Computed values

| compound | space group | system | theory | remark | result | lab value |
|---|---|---|---|---|---|---|
| Ni₃FeCo₄ | Im-3m, #229 | - | DFT-PBEsol | - | density of states within about 0.2 eV of the Fermi level 1.625 states/eV per atom; spin polarisation near the Fermi level -79.11 %; largest spin moment on one atom 2.664 μB | - |
| TaWMo2S8 | P3m1 | - | rVV10 | - | bulk modulus 58 GPa | - |
| YHf2 | R-3m | - | MACE-MPA-0 (machine-learned potential) | without LO-TO splitting | top optical phonon 113 cm-1 | - |
| Zn₂BeTe₃ | Imm2, #44 | - | DFT-PBEsol | without LO-TO splitting | top optical phonon 453 cm-1 | - |
| Co₂IrGeSi₂ | P4mm, #99 | - | DFT (LDA) | - | density of states within about 0.2 eV of the Fermi level 0.639 states/eV per atom | - |
| Ga | Cmcm | at 6 GPa | DFT-PBEsol | doubtful | lattice constant b 7.879 Å | Ga (Cmcm): a = 2.9, b = 8.13, c = 3.17 Å (257 K, diffraction, on the paper's own axes) |
| GaK₂H₅ | P4/mmm, #123 | - | DFT-PBEsol | without LO-TO splitting | top optical phonon 1427 cm-1 | - |
| In₄NSbAs₂ | Pm, #6 | - | DFT (LDA) | doubtful: it includes the strain energy of another functional's geometry | energy of mixing from In4NAs3 and In4NSb3 in the Pmm2 structure 18.12 meV/atom | - |
| ZnRuMg | Imma, #74 | - | rSCAN | - | density of states within about 0.2 eV of the Fermi level 0.451 states/eV per atom | - |
| NiHfSc | P4/nmm, #129 | - | PET-OMat-S (machine-learned potential) | - | shear modulus (Hill average) 34.21 GPa; Young's modulus (Hill average) 91.43 GPa; elastic constant C11 132.7 GPa; elastic constant C12 63.47 GPa; elastic constant C13 72.44 GPa; elastic constant C33 162.6 GPa | - |
| NiCuGe₃O₈ | Cm, #8 | - | SOGGA | - | energy of formation -1.3 eV/atom | - |
| ordered Mg₀.₅Cd₀.₂₅Zn₀.₂₅O | Pmmm, #47 | - | r²SCAN+D3(BJ) | - | calculated band gap 1.5 eV | - |
| HgTlFCl₂ | P2₁/m, #11 | - | r²SCAN+rVV10 | - | density 6.692 g/cm³; mean distance to the nearest neighbour 2.497 Å; lattice constant a 7.831 Å; lattice constant b 3.935 Å; lattice constant c 8.248 Å; β of the conventional cell 104.9 ° | - |
| NaBC | P-6m2, #187 | - | DFT-r2SCAN | - | elastic constant C13 4.23 GPa; elastic constant C33 234.0 GPa; elastic constant C44 52.55 GPa; Poisson's ratio (Hill average) 0.179; longitudinal speed of sound in a polycrystal 10.60 km/s; transverse speed of sound in a polycrystal 6.625 km/s | - |
| dhcp Pd | P63/mmc | -1.6% uniaxial strain along [11-20] | GFN1-xTB (tight binding) | without LO-TO splitting | top optical phonon 189 cm-1 | - |
| Ba₄AsSe₂I | P2/m, #10 | - | DFT-PBEsol | - | energy of formation -1.8 eV/atom | - |
| ordered Al₀.₂₅In₀.₇₅S₂ | Cm, #8 | - | r²SCAN+D3(BJ) | - | volume 22 Å³/atom | - |
| Rh₂Ta | Cmcm, #63 | - | MS-B86bl | - | volume 15 Å³/atom | - |
| SrBrI | P4/nmm, #129 | - | SCAN+rVV10 | - | volume 34 Å³/atom | - |
| AlCuPt₂ | P4/mmm, #123 | - | SevenNet-0 (machine-learned potential) | - | energy of formation -0.7 eV/atom | - |
| CdBe₃S₄ | P-43m, #215 | - | DFT-r2SCAN | - | density 3.273 g/cm³; mean distance to the nearest neighbour 2.198 Å; lattice constant a 5.140 Å; mean distance from Cd to its 4 nearest neighbours 2.440 Å; mean distance from Be to its 4 nearest neighbours 2.164 Å | - |
| Mg3ZrSc2Pd6 | Immm | - | HISS | - | volume 17 Å³/atom | - |
| PbLi₂GeS₃Se | Cm, #8 | - | LAK | - | hole mass (harmonic mean over directions) 0.577 m_e | - |
| wurtzite AlP | - | - | DFT-HSE06 | - | calculated band gap 2.7 eV | AlP (F-43m): band gap 2.45 eV (300 K, indirect) |